FeRu in Pm-3m / PET-OMat-S (machine-learned potential) / volume: 13.0 Å³/atom
GaAl5P3As3 in P3m1, +2% biaxial strain in the (0001) plane / PBEsol+D3(BJ) / volume: 21.8 Å³/atom
rock-salt stannous selenide / PBEsol / volume: 26.3 Å³/atom; vs experiment: volume 27.27 Å³/atom (diffraction)
ReTaSe4 in P-6m2, at 1.5 GPa / PBE+D3(BJ) / volume: 19.7 Å³/atom
CsCl-type rubidium chloride, +2% biaxial strain in the (111) plane / SevenNet-0+D3(BJ) (machine-learned potential) / volume: 31.0 Å³/atom; vs experiment: unstrained RbCl (Fm-3m): volume 35.63 Å³/atom (diffraction)
YMn6Sn6 in P6/mmm, +2.4% uniaxial strain along [0001] / SevenNet-l3i5 (machine-learned potential) / volume: 18.2 Å³/atom
ScInN2 in C2/m, -1.2% uniaxial strain along [001] / PBE / volume: 12.2 Å³/atom
WGeSi2O8 in P3m1 / PET-OMat-S (machine-learned potential) / volume: 21.1 Å³/atom
PtNiGeSi in Pmn21, +2.4% biaxial strain in the (001) plane / PBEsol / volume: 14.4 Å³/atom
LaScO3 in P63/mmc, +1% uniaxial strain along [0001] / PBEsol / volume: 14.8 Å³/atom; vs experiment: unstrained LaScO3 (Pnma): volume 13.31 Å³/atom (diffraction)
In2NP in R3m / WC / volume: 20.6 Å³/atom
SrTiI2 in P-3m1 / SevenNet-l3i5 (machine-learned potential) / volume: 30.4 Å³/atom
Co2NiSi6 in P-3m1, at 6 GPa / GFN1-xTB (tight binding) / volume: 13.5 Å³/atom
ditantalum pentoxide in Pmmn, +1% biaxial strain in the (001) plane / PBE / volume: 14.4 Å³/atom; vs experiment: unstrained Ta2O5 (Pmmm): volume 12.73 Å³/atom (diffraction)
Mn2ErC2 in C2/c / PBE / volume: 11.5 Å³/atom
ReMoW2Se8 in P3m1, at 4 GPa / GFN1-xTB (tight binding) / volume: 17.9 Å³/atom
Hg2SSe in P3m1, -2.4% biaxial strain in the (0001) plane / LDA / volume: 26.0 Å³/atom
Ge3Br2I4 in P-3m1, -2% biaxial strain in the (0001) plane / LDA / volume: 30.5 Å³/atom
ReMoS4 in P-6m2 / PBE+D3(BJ) / volume: 17.0 Å³/atom
AsTe in Fm-3m, -1% biaxial strain in the (001) plane / rev-vdW-DF2 / volume: 26.3 Å³/atom
CrTi3CN3 in Cm, -1% uniaxial strain along [001] / PBEsol / volume: 9.1 Å³/atom
AlIn3P4 in P-4m2 / RPBE / volume: 25.7 Å³/atom
zinc-blende SiGe, +0.8% biaxial strain in the (001) plane / GFN1-xTB (tight binding) / volume: 23.3 Å³/atom
GaAuNI in R3m / r²SCAN / volume: 22.1 Å³/atom
ZrHfC2 in R-3m, -1% biaxial strain in the (0001) plane / PET-OMAD-S (machine-learned potential) / volume: 12.3 Å³/atom
YCo5 in P6/mmm, -0.5% biaxial strain in the (10-10) plane / PBE / volume: 13.7 Å³/atom; vs experiment: unstrained YCo5 (P6/mmm): volume 14.02 Å³/atom (diffraction)
Ga7N4As3 in R3m / LDA / volume: 15.6 Å³/atom
MgSn3Zn2O6 in Pm / MACE-MPA-0+D3(BJ) (machine-learned potential) / volume: 15.2 Å³/atom
rutile ZnF2 in P42/mnm, +1.6% uniaxial strain along [100] / PBEsol / volume: 11.7 Å³/atom; vs experiment: unstrained ZnF2 (P42/mnm): volume 11.56 Å³/atom (diffraction)
GeSi3O8 in C2/m / rigid-ion Morse (force field) / volume: 8.6 Å³/atom
SnIn2Te4 in R-3m / rev-vdW-DF2 / volume: 31.6 Å³/atom
CuBiRb2Cl6 in Fm-3m / PBEsol / volume: 27.3 Å³/atom